Calculated properties

Q: What does r²SCAN give for Se substituting for B in CuBS2 (space group I-42d) (1 in 10)?
A: The lattice constant a is 5.014 Å, the lattice constant c is 9.344 Å and the change in volume per atom is 4.414 %.

Q: What does HSE06+BSE give for the (11-20) surface of InGaTe (space group P3m1) (4.2 Å film)?
A: The binding energy of the lowest direct exciton is 0.472 eV and the energy of the lowest bright exciton is 0.803 eV.

Task: estimate the PBEsol result for GaAlTe3 (010) (space group No. 9) (18.9-Å-thick slab).
Answer: electron affinity 4.3 eV

In experiments on undoped La2MoO6 (I-42m), the band gap is 3.65 eV (powder, absorption edge from reflection spectrum).
Q: What does HSE06 give for a neutral V_O center (site 3 of 3) in La2MoO6 (space group No. 14) (36-site supercell) (remark: doubtful: a label or description may not fit the structure that was computed)?
A: The theoretical widest gap near the Fermi level is 2.221 eV and the theoretical gap between filled and empty levels is 1.598 eV.

Task: estimate the PBEsol result for the (110) surface of TiPdCuIn (space group F-43m) (11.1 Å film).
Answer: surface energy 1.6 J/m2

Q: What does PBEsol+DMFT give for MnPt2Al4 (space group No. 166)?
A: The largest lasting moment of a d shell in the paramagnet is 2.227 μB and the largest instantaneous moment of a d shell is 2.721 μB.

Task: estimate the HSEsol result for a (0001) film of AuCu2Sn4 (about 9 Å thick (on the ordered crystal's own axes), with In for the outermost Sn).
Answer: density of states within about 0.2 eV of the Fermi level 0.470 states/eV per atom

Task: estimate the PBEsol result for a neutral Pt_Rh center in Y2RhPt5 (space group No. 55) (32-atom host supercell, chemical potentials taken from the elemental phases).
Answer: defect formation energy -0.7 eV

Task: estimate the PBEsol result for Ti5Pd3 (110) (space group No. 123) (6.1-Å-thick slab).
Answer: density of states within about 0.2 eV of the Fermi level 1.432 states/eV per atom

Task: estimate the rVV10 result for a Re_Sb center (5-fold site) in stibnite diantimony trisulfide (1 out of 16).
Answer: net spin moment of the cell 2 μB and largest spin moment on one atom 1.059 μB

Experimentally, MgTb (Pm-3m) has an ordered moment of 7.34 μB (for Tb, 4.2 K, neutron diffraction).
Q: What does LDA+U give for CsCl-type MgTb?
A: The density of states within about 0.2 eV of the Fermi level is 3.949 states/eV per atom, the mean Fermi velocity is 0.769 10⁵ m/s, the spin polarisation near the Fermi level is -72.37 % and the largest spin moment on one atom is 5.974 μB.

Q: What does HSEsol give for Hf3ZrS7Te (space group No. 6) (remark: doubtful: the average over energy may be far from the value at the Fermi level itself, and can even change the other way)?
A: The density of states within about 0.4 eV of the Fermi level is 0.070 states/eV per atom.

Task: estimate the AM05 result for Al3GaTeSeS2 (space group Pm).
Answer: volume 26 Å³/atom

Q: What does EAM (force field) give for PtNi5Al6 (space group Cmmm)?
A: The volume is 13 Å³/atom.

Task: estimate the r2SCAN+D3(BJ)-ATM result for a Sn_Bi center in CsNaTlBi (space group No. 160) (1 out of 8) (remark: doubtful: the moment doesn't fit the electron count, so bands are partly filled on this k-mesh).
Answer: net spin moment of the cell 0.818 μB and largest spin moment on one atom 0.221 μB

Q: What does PBEsol give for a Zn_Al center in Sc2Al (space group No. 194) (1 out of 12)?
A: The substitution energy is 0.3 eV.

Q: What does HSE06 give for CrInSe3 (space group Cmc21)?
A: The theoretical band gap is 0.9 eV.

Task: estimate the rev-vdW-DF2 result for La3RhAl3Sn2 (10-10) (space group No. 189) (12.9-Å-thick slab).
Answer: theoretical band gap 0.0 eV

Q: What does MACE-MPA-0 (machine-learned potential) give for Rb2CuVS4 (010) (space group No. 70) (6.6-Å-thick slab)?
A: The surface energy is 0.2 J/m2.

Q: What does HISS give for SrCo2Ga2 (100) (space group No. 129) (4.2-Å-thick slab)?
A: The net moment is 0.6 μB/atom.

Q: What does r²SCAN give for a neutral N_i center in NbRh5Si (space group No. 123) (28-atom host supercell, chemical potentials taken from the elemental phases)?
A: The defect formation energy is 0.4 eV.

Q: What does rVV10 give for a neutral V_I center (next to 2 Ga and 1 Y) in YGaI4 (space group No. 12) (36-site supercell)?
A: The largest spin moment on one atom is 0.098 μB.

Q: What does HSE06 give for MgCu2GeSe4 (100) (space group No. 121) (8.6-Å-thick slab)?
A: The theoretical band gap is 1.6 eV.

Task: estimate the BLYP result for Ti3IrO (110) (space group No. 63) (11.4-Å-thick slab) (remark: doubtful: it includes the strain energy of another functional's geometry).
Answer: surface energy 1.8 J/m2

Task: estimate the MS1 result for the (100) surface of La2GeS5 (space group Pbam) (11.6 Å film).
Answer: theoretical band gap 0.0 eV

Q: What does LDA give for Cu4I3Cl (space group No. 215)?
A: The volume is 24 Å³/atom.

As measured, BaZnOS (Cmcm) has a volume of 19.47 Å³/atom (240 K, diffraction).
Q: What does PET-OMAD-S+D3(BJ) (machine-learned potential) give for barium zinc oxysulfide (BaZnOS) (space group No. 156)?
A: The volume is 20 Å³/atom.

Q: What does LDA give for a Sb_Sn center (7-fold site) in Co3Sn7 (space group No. 229) (1 out of 28)?
A: The density of states within about 0.4 eV of the Fermi level is 0.508 states/eV per atom.

Task: estimate the HSE06 result for a (11-20) film of nickel(III) fluoride (NiF3) (~10 Å thick, outermost F replaced by Cl).
Answer: largest spin moment on one atom 1.726 μB

Q: What does LDA give for Y4Al2O (space group No. 139) (remark: doubtful: it includes the strain energy of another functional's geometry)?
A: The energy of formation is -1.1 eV/atom.

Q: What does PBEsol give for a Mn_Al center (next to 6 Al and 6 Ti) in TiAl2 (space group No. 141) (with 6.25% manganese)?
A: The density of states within about 0.4 eV of the Fermi level is 0.542 states/eV per atom, the spin polarisation near the Fermi level is -6.90 %, the net spin moment of the cell is 1.836 μB and the largest spin moment on one atom is 2.261 μB.

Task: estimate the r²SCAN result for MnRe5Cd2Ge4 (space group No. 65) (remark: not the ground state).
Answer: density 11.64 g/cm³, mean distance to the nearest neighbour 2.610 Å, lattice constant a 5.417 Å, lattice constant b 9.592 Å, lattice constant c 8.243 Å and mean distance from Mn to its 10 nearest neighbours 2.697 Å